PBE run on cubic SrTiO3 in Pm-3m, #221 finished: atomic volume = 12.2 Å³/atom; vs experimental value: volume = 11.85 Å³/atom (diffraction)
GLLB-SC run on AlSe, free-standing 2D crystal finished: hole effective mass (harmonic mean over directions) = 0.785 m_0
r2SCAN run on TiAs in P6_3/mmc, #194, initial structure: P63/mmc finished: K_0 = 127 GPa
PBEsol run on ordered Sn0.25Si0.25Ge0.5 in P31m, #157, (0001) in-plane biaxial strain of -3% finished: atomic volume = 23.7 Å³/atom
PBE run on ordered Si0.5Sn0.5 in C2/c, #15, (001) in-plane biaxial strain of -0.5% finished: E(ε) − E(0) = 0.429 meV atom⁻¹, average in-plane stress (tensile positive) = -0.501 GPa
MACE-MPA-0 (machine-learned potential) run on ordered Co2Hf0.5Zr0.5Si2 in C2/m, #12 finished: VRH shear modulus G = 101.1 GPa, isotropic Young's modulus in the Voigt–Reuss–Hill (VRH) scheme = 257.4 GPa, Voigt-Reuss-Hill Poisson ratio ν_VRH = 0.273, v_L (polycrystal) = 6.533 km s⁻¹, aggregate shear-wave velocity V_S = 3.652 km s⁻¹, θ_D from the mean sound velocity = 507.9 K
MACE-MPA-0 (machine-learned potential) run on TiSi4C5 in R3m (remark: without LO-TO splitting) finished: ω_max(Γ) = 811 1/cm
GFN1-xTB (tight binding) run on 8H-SiC in P6_3mc, #186, (0001) in-plane biaxial strain of +2% finished: E(ε) − E(0) = 13.35 meV atom⁻¹, average in-plane stress (tensile positive) = 9.178 GPa
PBEsol run on Co2FeTl in Fm-3m, #225, constrained to the Co2FeAl lattice (remark: doubtful) finished: density of electronic states g(E) within roughly 0.2 eV on either side of the Fermi level = 0.426 states/eV per atom, average Fermi velocity = 4.452 10⁵ m/s, spin polarization near the Fermi level = -11.57 %
r²SCAN+D3(BJ) run on nevskite (BiSe) in P-3m1, -0.5% biaxial strain in the (0001) plane finished: a-axis lattice constant = 4.193 Å, cell parameter along the c axis = 23.53 Å, crystal density = 8.007 g/cm³, mean NN distance = 2.919 Å, shortest Se–X distance (X in the first shell) = 2.855 Å, longest center-to-vertex distance in the Se coordination polyhedron = 3.091 Å; vs experimental value: unstrained BiSe (P-3m1): a = 5.99 Å (298 K); unstrained BiSe (hexagonal, P-3m1): density = 8.4 g/cm³
PBE run on WV2 in Fd-3m, #227, constrained to the TaV2 lattice finished: density of electronic states g(E) within roughly 0.2 eV on either side of the Fermi level = 0.574 states/eV per atom, VRH shear modulus G = 83.36 GPa, isotropic Young's modulus in the Voigt–Reuss–Hill (VRH) scheme = 217.0 GPa, c11 = 300.3 GPa, c12 = 123.3 GPa, c44 = 80.12 GPa
PBE+D3(BJ) run on Hg3S2Te in C2, C2 order with 13% unlike pairs finished: relative energy taking the C2 atomic ordering with 27% unlike-species pairs as zero = -3.047 meV atom⁻¹